Computed values

Task: estimate the DFT-PBEsol result for HfIrGe in P-62m.
Answer: formation energy -0.86 eV/atom

Q: What does hybrid DFT (HSE06) give for K2TiS3 in Cmcm?
A: The calculated least direct gap is 2.05 eV.

Q: What does DFT (r2SCAN) give for RbMnFeS3 in C2/m?
A: The calculated band gap is 1.07 eV.

Task: estimate the DFT (r2SCAN) result for CoNbO4 in I41md.
Answer: volume 10.2 Å³/atom
Experiment gives CoNbO4 (C2/m) a volume of 11.76 Å³/atom (diffraction).